[SCAN] tetragonal ordered Ge0.25Si0.75 in No. 115: atomic volume = 20.7 Å³ per atom
[vdW-DF2] monoclinic Na2PbO2 in No. 15: atomic volume = 21.6 Å³ per atom
[DFT-PBEsol] tetragonal ordered W0.5Mo0.5B in No. 119: atomic volume = 10.2 Å³ per atom
[PET-OMat-S (machine-learned potential)] monoclinic ZrTiGe2Si2 in No. 5, ε_biax = +3% in the (001) plane: atomic volume = 17.3 Å³ per atom
[rev-vdW-DF2] D019 Ti3Ga in P63/mmc, +0.75% uniaxial strain along [11-20]: atomic volume = 16.1 Å³ per atom [experiment: unstrained Ti3Ga (P63/mmc): volume 16.54 Å³/atom (diffraction)]
[PET-MAD-S 1.6 (machine-learned potential)] SnSiGe2 in R3m, +0.8% uniaxial strain along [0001]: atomic volume = 25.1 Å³ per atom
[MACE-MPA-0+D3(BJ) (machine-learned potential)] orthorhombic SiO2 in No. 64, uniaxially strained by +1% along [010]: atomic volume = 17.5 Å³ per atom [experiment: unstrained SiO2 (P3121): volume 12.58 Å³/atom (diffraction)]
[DFT-PBEsol] orthorhombic InAl2P2As in No. 44: atomic volume = 22.8 Å³ per atom
[DFT (LDA)] hexagonal WSTe in No. 187: atomic volume = 20.3 Å³ per atom
[PET-OMAD-S (machine-learned potential)] hexagonal In2BN3 in No. 186: atomic volume = 12.3 Å³ per atom
[DFT (r2SCAN)] orthorhombic LiTaO3 in No. 62: atomic volume = 10.1 Å³ per atom [experiment: LiTaO3 (R3c): volume 10.56 Å³/atom (diffraction)]
[AM05] cubic GaB3P4 in No. 215: atomic volume = 13.7 Å³ per atom
[DFT (r2SCAN)] monoclinic InGaTeSe in No. 10, uniaxially strained by +0.8% along [001]: atomic volume = 25.9 Å³ per atom
[PET-MAD-S 1.6 (machine-learned potential)] Na4SnO4 in P-1: atomic volume = 14.8 Å³ per atom [experiment: volume 15.05 Å³/atom (293 K, diffraction)]
[DFT-PBEsol] cubic ZrO2 in Fm-3m, at 10 GPa: atomic volume = 10.4 Å³ per atom [experiment: ZrO2 (Fm-3m) at ambient pressure: volume 10.99 Å³/atom (diffraction)]
[MACE-MPA-0 (machine-learned potential)] rhombohedral CsLi6BiO6 in No. 166: atomic volume = 11.8 Å³ per atom
[DFT-PBEsol] tetragonal Mn2RuPt in No. 123, P = 2 GPa: atomic volume = 13.5 Å³ per atom
[DFT-PBE] trigonal Ti3V3Al2C4 in No. 156: atomic volume = 11.9 Å³ per atom
[rVV10] WSnS4 in P3m1: atomic volume = 21.2 Å³ per atom
[MACE-MPA-0 (machine-learned potential)] cubic In4P3N in No. 215, ε_biax = +1.6% in the (001) plane: atomic volume = 23.7 Å³ per atom
[PET-OMat-S (machine-learned potential)] Cu2TlSe2 in I4/mmm: atomic volume = 21.5 Å³ per atom
[DFT-PBEsol] trigonal BaAlGeH in No. 156: atomic volume = 20.6 Å³ per atom [experiment: volume 21.32 Å³/atom (300 K, diffraction)]
[DFT-PBE] orthorhombic HfWO5 in No. 31, uniaxially strained by -1.5% along [001]: atomic volume = 14.4 Å³ per atom
[DFT-PBE] rhombohedral InAlAsSb in No. 160, uniaxially strained by -0.5% along [0001]: atomic volume = 29.8 Å³ per atom